Simulation summary

[r²SCAN] Zr5Si3C (P63/mcm, #193), (11-20) facet: E_vac − E_F = 4.38 eV
[r²SCAN] CoNiGaSnGe (P3m1, #156): crystal density = 8.40 g/cm³, E_compound − E_competing phases = 142 meV/atom, crystal binding energy relative to isolated atoms = 3.94 eV/atom, D(E_F) = 0.32 per eV per atom
[r²SCAN] BaGdO2 (R-3m, #166), (11-26) facet: specific surface energy = 0.56 J m-2
[r²SCAN] WNi5Cu3 (Pmmn, #59), (001) facet: H2O adsorption energy ΔE_ads in the molecular state from r2SCAN = -0.52 eV
[r²SCAN] Ta2V3O12 (Pbcn, #60): B_0 = 73 GPa
[r²SCAN] Co2MnN3 (Cc, #9): crystal density = 5.94 g/cm³, E_compound − E_competing phases = 103 meV/atom, crystal binding energy relative to isolated atoms = 4.61 eV/atom, D(E_F) = 0.51 per eV per atom
[HSE06] Ruddlesden–Popper Sr3Ti2O7: calculated bandgap energy = 3.47 eV [expt.: band gap 3.44 eV (powder, 295 K, diffuse reflectance)]
[r2SCAN+rVV10] Gd2YO3ClF2 (P-3m1): maximum magnetic moment on an individual atom = 6.86 μ_B, magnetisation μ_0M = 0.00 T, ferromagnetic stabilization energy relative to the lowest competing magnetic order = -3 meV per magnetic atom